Simulation summary

Calculations on InMo3Te3 (space group P6_3/m, no. 176) (uniaxially strained by +2% along [11-20]) with PBE yield a lowest optical phonon frequency at Γ (imaginary shown as negative) of 26.17 cm-1. Calculations on In2ScYN4 (space group Pmmm, no. 47) with PBE (remark: without LO-TO splitting) yield an ω_max(Γ) of 534 cm-1. With revTPSS, we obtain for MnCuSb (space group I-4m2, no. 119) (uniaxially strained by -4.5% along [100], zero transverse strain) a theoretical energy band gap of 0.00 eV. Experiment gives unstrained MnCuSb (F-43m) a band gap of 0 eV (a metal, no gap). With PBE, we obtain for BaPCl (space group Cc) (-2% biaxial strain in the (001) plane) a theoretical energy band gap of 0.69 eV.